DFT results

Sr2FeO3 in #71
functional: PBEsol
remark: doubtful
ΔE_f: -2.29 eV atom⁻¹

Ti6PdBi in #200, Ge_{Bi} center, 1 in every 4 substituted
functional: PET-OMAD-S (machine-learned potential)
substitution energy: -1.29 eV

SrRh6Ge3Si in #187, neutral C_{i} center, 33-atom supercell, elemental reference states
functional: mBEEF
remark: doubtful: it includes the strain energy of another functional's geometry
E_f: 2.14 eV

LaY2AlC in P2/m, Zr substituting for La, 1 in 6
functional: r²SCAN+SOC
remark: doubtful: it includes the strain energy of another functional's geometry
substitution energy: -0.61 eV

CuRh2O4 in Fd-3m, neutral Rh vacancy, 28-atom cell, from the pure elements
functional: r2SCAN
E_f: 1.88 eV

Ca2Ir2Al3 in #12, neutral Vac_{Ca} center, 28-atom supercell, elemental reference states
functional: r²SCAN+SOC
E_f: 2.92 eV

CaZnPH(11-20) slab in #186, 9.9 Å thick film
functional: r²SCAN+rVV10
valence band maximum below the vacuum level: 4.26 eV

Sr2MgPd4Sb3 in #115
functional: HSE06
ΔE_f: -0.96 eV atom⁻¹

MgLi2SiSeS3 in #8
functional: PBEsol
bulk modulus B_0: 44 GPa

SrAu2Ag2 in I4/mmm, Pd substituting for Ag, 1 in 10
functional: HSE06
N(E) within ~0.4 eV of E_F: 0.267 states/eV per atom

CdZnTe2 in #160, Bi_{Cd} center, 1 in every 7 substituted
functional: r2SCAN
lattice parameter a: 4.466 Å
lattice parameter c: 22.59 Å
⟨d_NN⟩ (dopant site, 4-fold coordination): 3.037 Å
change in cell volume per atom: 2.226 %

Cd3Hg3Zn2Se8 in Cmm2
functional: r2SCAN
calculated widest DOS gap near the Fermi level E_F: 0.486 eV
calculated electronic gap between occupied and empty levels: 0.486 eV

PtNi2Cu5 in #139
functional: MACE-MPA-0 (machine-learned potential)
Hill shear modulus: 65.45 GPa
Young's modulus (Voigt–Reuss–Hill average): 173.0 GPa
single-crystal elastic constant C11: 205.0 GPa
single-crystal elastic constant C12: 133.7 GPa
single-crystal elastic constant C13: 139.1 GPa
single-crystal elastic constant C33: 222.5 GPa

Zr3TiV8N4 in #107
functional: PBEsol
volume: 12.5 Å3/atom

PtAu4(101) slab in #87, 3.4 Å thick film
functional: AM05
remark: doubtful: it includes the strain energy of another functional's geometry
surface formation energy: 1.68 J m⁻²

Ba4PBiO in I4mm, (100) surface, 10.2 Å film
functional: r2SCAN
surface formation energy: 0.49 J m⁻²

Cs2IrClBr5(100) slab in #107, 11.0 Å thick film
functional: r2SCAN
surface formation energy: 0.11 J m⁻²

Ta2Mo5C3N4 in P-6m2
functional: HSE03
N(E) within ~0.4 eV of E_F: 0.337 states/eV per atom

MgFeSn2O6 in #146, neutral Sn_{i} center, 40-atom simulation cell
functional: PBEsol
N(E) within ~0.4 eV of E_F: 0.301 states/eV per atom
spin polarization around the Fermi energy: -94.54 %
net μ_spin per cell: 16 μ_B
maximum spin magnetic moment on a single atom: 3.456 μ_B

Ba8AuN2 in P-1, O substituting for N, 1 in 6
functional: HSE03
N(E) within ~0.4 eV of E_F: 0.804 states/eV per atom

NbFe4B2(100) slab in #65, 5.0 Å thick film
functional: HSE12s
magnetic moment: 1.71 μB per atom

Zr3S2Se4, neutral Vac_{Se} center (site 2 of 2) in a sheet, 27-atom simulation cell
functional: HISS
electron affinity: 4.80 eV

MoPd7 in Fmmm, Cu substituting for Pd (next to 2 Mo and 10 Pd), 1 in 28
functional: r2SCAN
N(E) within ~0.4 eV of E_F: 0.895 states/eV per atom

Nb4VN5 in #187, neutral Va_{N} center (site 1 of 3), 40-atom simulation cell
functional: PBEsol
N(E) within ~0.4 eV of E_F: 0.262 states/eV per atom

MoRh2Zn in #123, neutral Mo_{Zn} center, 32-atom simulation cell
functional: PBEsol
average displacement of first-nearest-neighbor atoms away from the defect site: -0.009 Å
largest displacement of a host atom: 0.041 Å

Sr2CaInN in #123, Hf_{Sr} center, 1 in every 12 substituted
functional: r2SCAN
lattice parameter a: 5.258 Å
lattice parameter c: 4.857 Å
⟨d_NN⟩ (dopant site, 2-fold coordination): 2.113 Å
change in cell volume per atom: -2.932 %

IrB3 in P63/mmc, (11-20) surface, 4.4 Å film
functional: r2SCAN
mean nearest-neighbour distance: 1.789 Å
height difference between the highest and lowest nuclei in the film: 2.746 Å
minimum atomic pair distance r_min: 1.614 Å

V3Mo3Al(010) slab in #2, 11.3 Å thick film
functional: PBEsol
surface formation energy: 2.82 J m⁻²

FeMnPtPd2Ni3 in #6
functional: optB86b-vdW
remark: doubtful: it includes the strain energy of another functional's geometry
ΔE_f: -0.01 eV atom⁻¹

BaCu2Se2 in #62
functional: HISS
calculated band gap E_g: 2.14 eV
measured: band gap 1.63 eV (diffuse reflectance)

Sc3MnNi2 in #123
functional: PBEsol
magnetic moment: 0.28 μB per atom

orthorhombic LuFeO3(100) slab, 11.0 Å thick film
functional: HSE06
maximum spin magnetic moment on a single atom: 4.167 μ_B